Calculated properties

GaLiSSe in I212121 / r2SCAN / average volume per atom 21.6 Å3/atom
InWO4 in P21/c / r2SCAN / average volume per atom 12.1 Å3/atom
K2Ag2SeTe in P-6m2 / HSE06 / average volume per atom 30.3 Å3/atom
AlCdSbTe in R3m / PET-OMAD-S (machine-learned potential) / average volume per atom 31.4 Å3/atom
NaBHfO4 in I-4 / HISS / average volume per atom 13.6 Å3/atom
CoZr2Si2 in C2/m / PBEsol / average volume per atom 15.6 Å3/atom
Sn2In in I4/mmm / PET-OMat-S (machine-learned potential) (remark: doubtful: it relaxed to a cell whose proportions differ from the given one's by over 8%) / average volume per atom 28.1 Å3/atom
Hf3Ti2CN4 in P-6m2 / rev-vdW-DF2 / average volume per atom 11.3 Å3/atom
CuVN2 in R-3m / LDA / average volume per atom 8.7 Å3/atom
Se2S in C2, (010)-plane biaxial strain: +2.4% / rev-vdW-DF2 / average volume per atom 25.3 Å3/atom
AgTaGe2 in P4/nmm / optB88-vdW / average volume per atom 17.4 Å3/atom
AgW3 in Immm / PET-OMat-S (machine-learned potential) / average volume per atom 16.5 Å3/atom
Ti3Al5 in Fmm2 / AM05 / average volume per atom 16.1 Å3/atom
GaHfS in P4/nmm / rev-vdW-DF2 / average volume per atom 17.4 Å3/atom
NaLiS in P42/mmc / SCAN+rVV10 / average volume per atom 19.4 Å3/atom
AlGa3PAs3 in R3m / PBEsol / average volume per atom 22.1 Å3/atom
MoLu2O6 in I-42m / rev-vdW-DF2+U / average volume per atom 13.6 Å3/atom
Nb2BaO6 in C2/m, -0.8% uniaxial strain parallel to [001] / r2SCAN / average volume per atom 15.6 Å3/atom [experiment: unstrained Nb2BaO6 (P21/c): volume = 13.86 Å³/atom (diffraction)]
InNaMg2Se4 in Cm / Hartree-Fock / average volume per atom 29.7 Å3/atom
In2MgTe4 in I4/m / LDA / average volume per atom 32.4 Å3/atom
ordered Ti1.5Zr1.5Au in R32 / PBEsol / average volume per atom 18.2 Å3/atom
Ir5V in Cmmm / r2SCAN / average volume per atom 14.0 Å3/atom
Zn2MgRbKSe4 in Cm / PBEsol / average volume per atom 25.1 Å3/atom
CuRh3 in P4/mmm / MS0 / average volume per atom 13.0 Å3/atom
CsGeSbI6 in P312 / vdW-DF2 (remark: doubtful: it relaxed to a cell whose proportions differ from the given one's by over 8%) / average volume per atom 48.6 Å3/atom
Ca2Zn3O5 in R-3m / rigid-ion Morse (force field) / average volume per atom 10.8 Å3/atom
CuAu3 in Pm-3m, -4.5% uniaxial strain parallel to [111] / r2SCAN / average volume per atom 16.0 Å3/atom [experiment: unstrained CuAu3 (Pm-3m): volume = 15.58 Å³/atom (diffraction)]
SrIrF6 in R-3 / PBEsol (remark: doubtful) / average volume per atom 18.1 Å3/atom
Ga5P4Sb in I-4m2 / MACE-MPA-0 (machine-learned potential) / average volume per atom 22.4 Å3/atom
Y2Te3 in Fddd / HSE06 / average volume per atom 35.2 Å3/atom
CuIrW2 in I4/mmm / PBEsol / average volume per atom 14.2 Å3/atom
Sc3FeO in Pm-3m, -1.5% biaxial strain in the (111) plane / PET-OMat-S (machine-learned potential) / average volume per atom 17.0 Å3/atom